SSeTi (space group No. 156), cell parameters taken from HfSSe by rev-vdW-DF2 → calculated min. direct gap 0.258 eV
ordered In0.25Al0.75N (space group No. 156) by GGA-PBEsol → lowest zone-center optical phonon frequency (negative if imaginary) 93.90 cm^-1, orientationally averaged electronic relative permittivity εr,∞ 5.382, n∞ (orientational average) 2.320
zinc-blende Si0.5Ge0.5 (space group No. 216), +1.5% equibiaxial strain in (001), other strain components zero by GW (G0W0@PBE) → calculated min. direct gap 1.937 eV
ScNi3 (space group Pm-3m), on the lattice of ScPd3 by GGA-PBEsol → magnetization M 0.13 μB/atom
Al8Te2Se5S (space group P3m1) by PBE+D3(BJ) → volume 25.6 Å3/atom
SnPbO3 (space group Amm2), -1.2% biaxial strain in the (001) plane by GGA-PBEsol → volume 13.6 Å3/atom [experiment: unstrained SnPbO3 (Fd-3m): volume 15.39 Å³/atom (diffraction)]
SnGe3 (space group P3m1), +1.5% biaxial strain in the (11-20) plane, other dimensions held by r²SCAN → calculated VBM–CBM gap 0.00 eV
Cd2Co3O5 (space group No. 119) by GGA-PBE (remark: doubtful: it includes the strain energy of another functional's geometry) → ΔEf -0.74 eV/atom
B6N5P (space group No. 155) by GFN1-xTB (tight binding) (remark: without LO-TO splitting) → highest-frequency Γ mode without LO–TO splitting 1375 cm^-1
ZrTi3Si4 (space group Pmm2) by GGA-PBEsol → cell parameter a 3.659 Å, density 4.742 g cm⁻³
ordered Ta0.5Nb0.5C (space group No. 51) by GGA-PBEsol → θD from elastic constants 557.8 K
GeSi13 (space group No. 8) by HSE06@PBE → calculated VBM–CBM gap 1.13 eV
LaScO3 (lanthanum scandate) (space group No. 167) by GW (G0W0@PBE) → calculated VBM–CBM gap 6.16 eV [experiment: LaScO3 (Pnma): band gap 6.0 eV (onset of optical conductivity)]
Bi2SeTe2, nanosheet, both in-plane lattice constants changed by +1.6% by PBEsol+D3(BJ) → calculated VBM–CBM gap 0.76 eV
CoPd (space group No. 59), under biaxial strain of +0.75% in the (010) plane by GGA-PBEsol → magnetization M 1.06 μB/atom [experiment: unstrained CoPd (Fm-3m): saturation moment per atom 1.16 μB (extrapolated to 0 K and infinite field, magnetic induction)]
BCV (space group No. 187), under biaxial strain of +2.4% in the (11-20) plane by r²SCAN → average DOS within approximately ±0.2 eV of the Fermi level 0.554 states/eV per atom, mean Fermi velocity ⟨vF⟩ 4.054 10⁵ m/s
ordered SnS0.5Se1.5 (space group No. 12), under biaxial strain of -1% in the (100) plane by PBE+D3(BJ) → energy relative to the unstrained structure 1.870 meV atom⁻¹, average in-plane stress (tensile positive) -1.227 GPa
GaIn2P3 (space group No. 119) by GGA-PBEsol (remark: without LO-TO splitting) → highest-frequency Γ mode without LO–TO splitting 342 cm^-1
N3NbTa2 (space group No. 187), under uniaxial strain of +0.8% in the [1-100] direction by GGA-PBE → average DOS within approximately ±0.2 eV of the Fermi level 0.053 states/eV per atom, energy relative to the unstrained structure 1.232 meV atom⁻¹, uniaxial stress (tension positive) 4.215 GPa
Ru11Ta (space group No. 155) by r²SCAN+rVV10 → average DOS within approximately ±0.4 eV of the Fermi level 0.902 states/eV per atom
CuRuTaTi (space group No. 216), pressurized to 6 GPa by GGA-PBE → volume 14.8 Å3/atom
CoMn3 (space group No. 123) by r²SCAN → average DOS within approximately ±0.2 eV of the Fermi level 1.069 states/eV per atom, mean Fermi velocity ⟨vF⟩ 2.795 10⁵ m/s, spin polarisation near the Fermi level 14.84 %, max. atomic spin moment ms 3.405 μB
CNTiV (space group No. 123), under uniaxial strain of +2% in the [001] direction by GFN1-xTB (tight binding) → volume 8.9 Å3/atom
InGaSe2 (space group P-6m2) by HSE → calculated min. direct gap 1.283 eV
Mg2MnS3 (space group No. 119) by r²SCAN+rVV10 → magnetization M 0.00 μB/atom
SSeSn, nanosheet, uniaxially strained by -1.2% along a shortest lattice vector by r²SCAN (remark: doubtful) → E_vac − E_VBM 6.59 eV
B4SbAs3 (space group P-43m) by GGA-PBEsol → ΔEf 0.12 eV/atom
Ni3Zn3In2 (space group Pmm2) by vdW-DF-cx → average DOS within approximately ±0.2 eV of the Fermi level 0.511 states/eV per atom
CdSeSnTe (space group No. 25) by GGA-PBEsol → ΔEf -0.34 eV/atom
Mg4GeSiO8 (space group P3m1) by GGA-PBE → lowest zone-center optical phonon frequency (negative if imaginary) 135.0 cm^-1, orientationally averaged electronic relative permittivity εr,∞ 2.981
Al3As2Sb (space group No. 156), under biaxial strain of -3% in the (11-20) plane by PET-OMat-S+D3(BJ) (machine-learned potential) (remark: without LO-TO splitting) → highest-frequency Γ mode without LO–TO splitting 390 cm^-1
blue gold (AuIn2) by LAK → average DOS within approximately ±0.2 eV of the Fermi level 0.356 states/eV per atom, mean Fermi velocity ⟨vF⟩ 11.56 10⁵ m/s